two-layer pseudowollastonite (calcium metasilicate), (11-1) surface plane by r²SCAN -> surface formation energy 0.93 J/m^2
CeCoSi (P4/nmm) by r²SCAN -> shear modulus 41 GPa, Young's modulus 103 GPa
TiV2N (P4/nmm), (001) surface by RPBE (remark: on (001), N next to Ti, H to N and Ti) -> Ea(NH3(g) dissociative adsorption, RPBE) 0.61 eV, RPBE activation energy for NH3* dissociation 0.96 eV, ETS for NH3 dissociation in RPBE 0.608 eV
PKU-5 (Al4B6O15), neutral O vacancy, O-rich by r²SCAN -> ΔEf 6.72 eV
TiFe (Pm-3m) by r²SCAN -> average volume per atom 12.7 Å3/atom; vs expt.: volume = 13.18 Å³/atom (diffraction)
Sn3Te2Se (P-3m1) by r2SCAN+rVV10 -> elongation ratio of the Wulff shape 1.04, equilibrium crystal shape (ECS) flatness 1, surface area fraction of the dominant form on the equilibrium crystal shape 34 %, weighted surface energy of the Wulff shape 0.35 J/m^2, E_f of a 5 nm nanoparticle -0.246 eV per atom, sphericity (Wulff construction) 0.96
Fe6CoSi (R3m) by r2SCAN+rVV10 -> net magnetization 2.05 μB per atom
AgMg3Al4(HPO4)4(PO4)4·8H2O (P1) by r²SCAN -> average volume per atom 10.1 Å3/atom
yttrium heptatantalate (P-6c2) by r²SCAN -> high-frequency dielectric constant 5.06, wavenumber of the lowest optical phonon at the Γ point 42 cm^-1, highest phonon frequency at Γ with the non-analytical term correction 991 cm^-1
Ti2GeC MAX phase (P63/mmc), (10-10) surface by r2SCAN+rVV10 -> work function φ 4.11 eV
Ti4N (Cmmm), dilute-limit Nb incorporation by r²SCAN -> dissolution energy of niobium 0.29 eV, ΔH_sol(Nb) at saturation 0.29 eV, change in supercell volume due to one Nb atom 1.6 Å^3
CrB-type yttrium monosilicide by r²SCAN -> bulk modulus B0 93 GPa
Au2S (Pn-3m) by HSEsol -> calculated energy gap 2.69 eV
AcAl12 (I4/mmm), (211) surface plane by r²SCAN -> surface formation energy 0.95 J/m^2
LaLuO2 (R-3m) by r²SCAN -> ρ_calc 9.54 g cm⁻³, ΔE vs. competing phases 65 meV per atom, E_coh 6.61 eV per atom, D(EF) 0.16 per eV per atom
pyrite-type nickel diarsenide (Pa-3) by r²SCAN -> ρ_calc 7.29 g cm⁻³, ΔE vs. competing phases 18 meV per atom, E_coh 3.73 eV per atom, D(EF) 0.22 per eV per atom; vs expt.: density = 7.24 g/cm³ (pyrite, 298 K)
Ca3Al8OsO16 (P1) by r²SCAN (remark: the magnetic order is undecided) -> maximum atomic magnetic moment μ_max 1.08 μ_B, magnetic polarization J 0.08 T, magnetic energy difference ΔE = E_other − EFM (lowest-energy other order) 0.0 meV per magnetic atom
Cd4ZnS5 (R3m) by r²SCAN -> bulk modulus B0 63 GPa
PdBe7Sn8As16 (I-4) by r2SCANh -> maximum atomic magnetic moment μ_max 0.11 μ_B, magnetic polarization J 0.01 T
YZr2Ga (P4/mmm), (111) surface plane by r2SCAN+rVV10 -> work function φ 3.72 eV
Sb8Te9 (R-3m) by r²SCAN -> ρ_calc 6.13 g cm⁻³, ΔE vs. competing phases -2 meV per atom, E_coh 2.51 eV per atom
VS2Cl2 (P-1), (-111) surface plane by r2SCAN+D4 -> surface formation energy 0.20 J/m^2
Ba4Mo3O10 (I4/mmm), neutral Mo vacancy, Mo-rich by r²SCAN -> ΔEf 1.51 eV
Rb3LaSb2O6 (P-3m1) by HSE -> calculated energy gap 4.02 eV